First-principles data

GGA-PBEsol predicts that Zr3Ti3In2C2 (space group Pmmm, orthorhombic) (remark: doubtful: it includes the strain energy of another functional's geometry) has a formation energy of -0.6 eV per atom. PW91 predicts that In2Sc5AlN8 (space group P3m1, trigonal) (remark: doubtful: it includes the strain energy of another functional's geometry) has a formation energy of -1.2 eV per atom. SCAN gives Mo6AlSi (space group Pm-3, cubic) (remark: doubtful: it includes the strain energy of another functional's geometry) a formation energy of -0.3 eV per atom. PET-OMAD-S (machine-learned potential) predicts that InGe (space group I-4m2, tetragonal) has a formation energy of 0.2 eV per atom. TPSS gives NbZrV2Si4 (space group Pmm2, orthorhombic) (remark: doubtful: it includes the strain energy of another functional's geometry) a formation energy of -0.4 eV per atom. PBE+U predicts that Li2Gd2FeGa8 (space group I4/mmm, tetragonal) has a formation energy of -0.3 eV per atom. PET-OMat-S (machine-learned potential) gives Rh4PbAs (space group R-3m, rhombohedral) a formation energy of -0.1 eV per atom. PET-MAD-S 1.6 (machine-learned potential) gives ZnLiAl (space group P4mm, tetragonal) a formation energy of 0.0 eV per atom. RPBE predicts that NbMoN2 (space group Pmm2, orthorhombic) has a formation energy of -0.8 eV per atom. LAK predicts that Hg2PbP2 (space group Cmcm) (remark: doubtful: it includes the strain energy of another functional's geometry) has a formation energy of 0.3 eV per atom. In experiments on Sr2Si (Pnma), the formation enthalpy is -119.1 kJ/mol (powder, 298 K, Knudsen effusion mass spectrometry and weight loss). GGA-PBE gives cubic Sr2Si (space group Fm-3m) a formation energy of -0.4 eV per atom. TPSS predicts that Ge7C (space group P3m1) (remark: doubtful: it includes the strain energy of another functional's geometry) has a formation energy of 0.3 eV per atom. DFT-LDA gives Bi2Sb2S3Te3 (space group C2/m, monoclinic) (remark: doubtful: it includes the strain energy of another functional's geometry) a formation energy of -0.2 eV per atom. MACE-MPA-0+D3(BJ) (machine-learned potential) predicts that ScPb2NbO6 (space group Pmm2) has a formation energy of -2.4 eV per atom. PET-OMat-S (machine-learned potential) predicts that MoP (space group Fm-3m) has a formation energy of 0.0 eV per atom. r²SCAN predicts that a freestanding sheet of Ti2S3Se (remark: doubtful: it includes the strain energy of another functional's geometry) has a formation energy of -1.4 eV per atom.